First-principles data

When B1 Y3 (space group R-3m, no. 166) is calculated with r2SCAN meta-GGA, the volume is 25 Å³/atom.
We ran r2SCAN+rVV10 on As4 Sb2 Zn3 (space group P4_32_12, no. 96) and found that its volume is 26 Å³/atom.
We ran r2SCAN meta-GGA on O10 P4 (space group R3, no. 146) and found that its volume is 16 Å³/atom. Experiment gives O10 P4 (Pnma) a volume of 11.69 Å³/atom (diffraction).
When Ta26Ge (space group Im-3m) (no spin) is calculated with r2SCAN meta-GGA, the volume is 18 Å³/atom.